Q: What does r2SCAN+D4 give for Mg2ZnO3 [P-3m1] (-2.4% biaxial strain in the (0001) plane)?
A: The volume is 9.0 Å³/atom.

Task: estimate the PET-OMat-S (machine-learned potential) result for ordered Sn0.25Ge0.75O2 [P2] (+2% axial strain in the [001] direction).
Answer: volume 10.3 Å³/atom

Task: estimate the PBE result for stishovite (SiO2).
Answer: volume 8.0 Å³/atom
Measurements on SiO2 (P42/mnm) find a volume of 7.75 Å³/atom (diffraction).

Task: estimate the PET-OMat-S (machine-learned potential) result for CoNi3Ge2Si2 [Pm].
Answer: volume 12.8 Å³/atom

Task: estimate the PET-OMat-S (machine-learned potential) result for Cs2BaSi4 [Ima2].
Answer: volume 36.0 Å³/atom

Task: estimate the WC result for Li2AgHF2 [P-3m1] (-3% biaxial strain parallel to (0001)).
Answer: volume 9.7 Å³/atom

Task: estimate the PET-OMAD-S (machine-learned potential) result for Au3Ag3Sn2 [Pmm2].
Answer: volume 18.8 Å³/atom

Q: What does PBE give for TaTiSiGe [Pm]?
A: The volume is 15.8 Å³/atom.

Q: What does PET-OMat-S (machine-learned potential) give for AgAl [P-6m2]?
A: The volume is 16.8 Å³/atom.
In the lab, AgAl (R-3m) shows a volume of 17.18 Å³/atom (diffraction).

Q: What does PET-MAD-S 1.6 (machine-learned potential) give for wurtzite ZnTe?
A: The volume is 28.5 Å³/atom.
Experiment gives it a volume of 27.59 Å³/atom (diffraction).

Q: What does PET-OMat-S (machine-learned potential) give for InBP2 [R3m]?
A: The volume is 18.3 Å³/atom.

Q: What does PET-OMat-S (machine-learned potential) give for In4P2AsSb [C2]?
A: The volume is 29.6 Å³/atom.

Task: estimate the PET-OMat-S (machine-learned potential) result for Li5InN2Te [P4/mmm].
Answer: volume 16.9 Å³/atom

Task: estimate the PBE+D3(BJ) result for BiP [F-43m].
Answer: volume 33.2 Å³/atom

Task: estimate the PBE result for BaSrHfTiO6 [F-43m].
Answer: volume 13.6 Å³/atom

Task: estimate the PBE result for NaTlF4 [R-3m].
Answer: volume 14.5 Å³/atom

Q: What does SevenNet-0 (machine-learned potential) give for In3PAsBi [Pm]?
A: The volume is 31.8 Å³/atom.

Q: What does PET-OMat-S+D3(BJ) (machine-learned potential) give for LiLaSb2O7 [I-4m2] (-3% biaxial strain parallel to (001))?
A: The volume is 13.5 Å³/atom.

Q: What does r2SCAN give for Ru2Co2PtSi10 [R3m]?
A: The volume is 14.1 Å³/atom.

Task: estimate the rev-vdW-DF2 result for PtSnWSe6 [P3m1] (at 1 GPa).
Answer: volume 22.3 Å³/atom

Q: What does PBEsol give for ordered Nb0.5Ta0.5 [Pm-3m]?
A: The volume is 17.6 Å³/atom.

Task: estimate the r2SCAN result for HfWO4 [Pc].
Answer: volume 10.9 Å³/atom

Task: estimate the PBE result for PbSiGe6 [Amm2] (-1.6% axial strain in the [010] direction).
Answer: volume 25.3 Å³/atom

Task: estimate the PET-OMAD-S (machine-learned potential) result for Ga5P2As2Sb [R3m].
Answer: volume 22.7 Å³/atom

Task: estimate the PBE result for HfTiSiGe [Pmm2].
Answer: volume 17.0 Å³/atom

Q: What does PET-MAD-S 1.6 (machine-learned potential) give for Ti2MoCN2 [Imm2]?
A: The volume is 9.9 Å³/atom.

Q: What does PBE+D3(BJ) give for Ag3Ga3Se5Te [Cm]?
A: The volume is 24.4 Å³/atom.

Task: estimate the optB88-vdW result for WMoAgAl5 [P4/mmm] (+2.4% biaxial strain parallel to (100)).
Answer: volume 16.1 Å³/atom

Task: estimate the MACE-MPA-0 (machine-learned potential) result for Y4MgZnS8 [F-43m] (+0.75% axial strain in the [111] direction).
Answer: volume 24.6 Å³/atom

Task: estimate the MACE-MPA-0 (machine-learned potential) result for CaH12O6Br2 [P321] (+0.5% axial strain in the [0001] direction).
Answer: volume 11.4 Å³/atom
Experimentally, unstrained CaH12O6Br2 (P321) has a volume of 11.04 Å³/atom (diffraction).

Q: What does PBE give for Re3B [Cmcm] (under 8 GPa pressure)?
A: The volume is 12.2 Å³/atom.
In the lab, Re3B (Cmcm) at ambient pressure shows a volume of 12.21 Å³/atom (diffraction).

Task: estimate the GFN1-xTB (tight binding) result for Al4PAs2Sb [Amm2].
Answer: volume 22.3 Å³/atom